SiH4_ads → SiH3_ads + H_ads step on the Ru/Si-terminated surface of CsCl-type RuSi(110); rev-vdW-DF2 (remark: this method missed its lab check; it probably has a faster way to split); barrier height from the adsorbed reactant to the transition state: 0.35 eV; apparent activation energy relative to the gas-phase reactant: -1.21 eV
cubic molybdenum (Im-3m), (501) surface, stepped surface with (100) terraces, unreconstructed; r2SCAN+rVV10 on rescaled PBEsol geometries (remark: not checked against measurements); specific surface energy: 3.8 J/m2 [experiment: Mo (Im-3m): mean surface energy = 3 J/m²]
the gas-phase ion-pair formation e⁻ + MoOFCl → MoOCl⁺ + F⁻ + e⁻; r2SCAN-D4//ωB97X-D3(BJ) (remark: not checked against measurements); 0 K thermochemical limit for the reaction: 10.76 eV
amorphous oxide with a metal composition of In:Ga:Zn = 4:2:3, In atom (neighbours O at 2.06, 2.08, 2.17, 2.19 and 2.24 Å; nearest metal In at 3.09 Å; 2.48 Å from the defect) at interstitial H (charge 0; as H on metal; nearest metals In at 2.0 Å, In at 2.2 Å, Ga at 2.3 Å, In at 2.5 Å and In at 3.3 Å); HSE06 on r2SCAN geometries (remark: a learned potential made the glass; this form is never the stable one in HSE06); site-projected s spin magnetisation (PAW sphere): -0.002 electrons; l = 1 projected spin population in the atom's PAW augmentation sphere: -0.003 electrons; d-projected spin population within the atomic PAW sphere: 0.000 electrons